Computed values

With HSE06@PBE, we obtain for tetragonal ordered Cd0.5Hg0.5I2 (P-4m2) (-0.75% (001) biaxial strain) a theoretical band gap of 2.39 eV.

With SevenNet-0 (machine-learned potential), we obtain for trigonal Ag2AuIn2Ni (P3m1) an elastic constant C11 of 101.8 GPa, an elastic constant C12 of 95.56 GPa, an elastic constant C13 of 77.23 GPa, an elastic constant C33 of 92.86 GPa and an elastic constant C44 of -1.96 GPa.

Calculations on KLiTe (P4/nmm) (+1.5% biaxial strain in the (001) plane) with HSEsol yield a theoretical band gap of 3.25 eV.

Calculations on an isolated sheet of AsSbSeTe2 with HSE06 yield a theoretical band gap of 0.64 eV.

Calculations on nitratine (nitrate of soda) (R-3c) (+1.5% (0001) biaxial strain) with PBEsol yield a lowest optical phonon at the zone centre (negative if imaginary) of 70.54 cm⁻¹, a mean electronic relative permittivity of 2.274, a long-wavelength refractive index (mean over directions) of 1.508 and a birefringence (extraordinary less ordinary index) of -0.231. Measurements on unstrained NaNO3 (nitratine, R-3c) find a refractive index of 1.5 (at 589 nm, mean refractive index). Measurements on unstrained NaNO3 (nitratite, R-3c) find a size of the birefringence of 0.248 (at 589 nm).

With SevenNet-0 (machine-learned potential), we obtain for orthorhombic CoGePdSi (Pmn21) (remark: doubtful: it relaxed to a cell whose proportions differ from the given one's by over 8%) a volume of 13.9 Å³/atom.

Calculations on T′-lanthanum copper oxide (I4/mmm) (uniaxial strain ∥ [100]: +1%) with PET-OMAD-S (machine-learned potential) yield a volume of 14.3 Å³/atom. Measurements on unstrained La2CuO4 (Cmce) find a volume of 13.63 Å³/atom (diffraction).

With SevenNet-l3i5 (machine-learned potential), we obtain for FePtPd6 (P4/mmm) an elastic constant C44 of 82.54 GPa.

With LDA, we obtain for rhombohedral nickelous oxide (R-3m) (uniaxial strain ∥ [0001]: -1.2%) a theoretical band gap of 0.39 eV. Measurements on unstrained NiO (R-3m) find a band gap of 3.5 eV (4 K, optical reflectivity).

Calculations on monoclinic Ge2N4Si (Cc) with GLLB-SC yield a theoretical smallest direct gap of 3.961 eV.

Calculations on orthorhombic CaTiO3 (Pnma) with r2SCAN0 yield a theoretical smallest direct gap of 4.961 eV. In experiments on it, the smallest direct gap is 3.5 eV (orthorhombic perovskite, Gamma-Gamma, approximate).

Calculations on trigonal ordered In0.125Ga0.875Se (P3m1) ([1-100], [0001] shear strain component = +2.4%) with PET-OMAD-S+D3(BJ) (machine-learned potential) yield an energy relative to the unstrained cell of 0.604 meV/atom and a shear stress of 0.333 GPa.

Calculations on trigonal AlAsGaN (P3m1) with PBE (remark: doubtful: differences from other cells or methods may come from unequal k-meshes, smearings or other settings) yield a lowest optical phonon at the zone centre (negative if imaginary) of 85.95 cm⁻¹.

With PBE, we obtain for rhombohedral Ba4CdHgSn2 (R-3m) a lattice constant a of 6.003 Å, a lattice constant c of 29.41 Å, a density of 5.970 g/cm³ and a mean distance to the nearest neighbour of 3.665 Å.

With PBE, we obtain for MnIr6Zn5C3 (Pmma) a largest spin moment on one atom of 2.290 μB.

Calculations on eta-AuSn4 (Ccce) ((010) in-plane biaxial strain of +1.5%, no out-of-plane cell relaxation) with LDA yield a theoretical band gap of 0.00 eV.

Calculations on trigonal Cu2FI (P3m1) with PBEsol (remark: without LO-TO splitting) yield a highest zone-center phonon frequency of 371 cm-1.

Calculations on AlAg (P4/nmm) (on the lattice of AlCu) with PBEsol yield a theoretical band gap of 0.00 eV.

Calculations on anatase hafnium(IV) oxide (I41/amd) with PBEsol yield a theoretical band gap of 4.51 eV. In the lab, HfO2 (phase not stated) shows a band gap of 6.0 eV.

Calculations on hexagonal BaO9Si3Ti (P-6c2) ((10-10) in-plane biaxial strain of +1%, no out-of-plane cell relaxation) with r2SCANh yield a theoretical band gap of 4.57 eV.

Calculations on orthorhombic BaHf2O6Sn (Amm2) (uniaxial strain ∥ [100]: +0.5%) with PBE yield an energy relative to the unstrained cell of 0.260 meV/atom and a uniaxial stress, positive in tension of 1.211 GPa.

With rev-vdW-DF2, we obtain for orthorhombic tin(II) oxide (Cmc21) a lattice constant a of 4.600 Å, a lattice constant b of 5.155 Å, a lattice constant c of 12.12 Å, a density of 6.224 g/cm³ and a mean distance to the nearest neighbour of 2.162 Å. In the lab, it shows a = 5, b = 5.72, c = 11.12 Å (diffraction, on the paper's own axes). In the lab, SnO (tetragonal, PbO (red) type, P4/nmm) shows a density of 6.4 g/cm³ (X-ray).

With HSEsol, we obtain for a sheet of InGaSe2 an electron affinity of 4.20 eV.

Calculations on LuGa3O6 (R3) with r²SCAN yield a volume of 10.5 Å³/atom.

Calculations on monoclinic silver plumbite (C2/c) with HSE06@PBE yield a theoretical band gap of 2.45 eV.

With HSE06@PBE, we obtain for CaHgOS (P63mc) a theoretical band gap of 1.77 eV.

With HSE06, we obtain for hexagonal CaH2InN (P-6m2) a theoretical band gap of 1.54 eV.

With PBE, we obtain for hexagonal BCdZn3 (P6/mmm) (external pressure of 6 GPa) (remark: doubtful) a density of states within about 0.2 eV of the Fermi level of 0.268 states/eV per atom.

Calculations on fcc elemental iron (Fm-3m) with LDA (remark: not the ground state) yield a net magnetic moment of 0.00 μB/atom. In experiments on Fe (fcc, Fm-3m), the saturation moment per atom is 2.5 μB (film, metastable fcc, epitaxial, high-spin, lattice constant 3.65 A).

Calculations on trigonal ordered Ge0.125Si0.875C (P3m1) with PBE yield a volume of 10.7 Å³/atom.

Calculations on antifluorite dipotassium selenide (Fm-3m) with PBE yield a static dielectric constant of 6.4.

Calculations on columbite titanium(IV) oxide (uniaxial strain ∥ [001]: -0.5%) with PBEsol0 yield a theoretical smallest direct gap of 5.018 eV. In the lab, unstrained TiO2 (anatase, I41/amd) shows a smallest direct gap of 3.5 eV.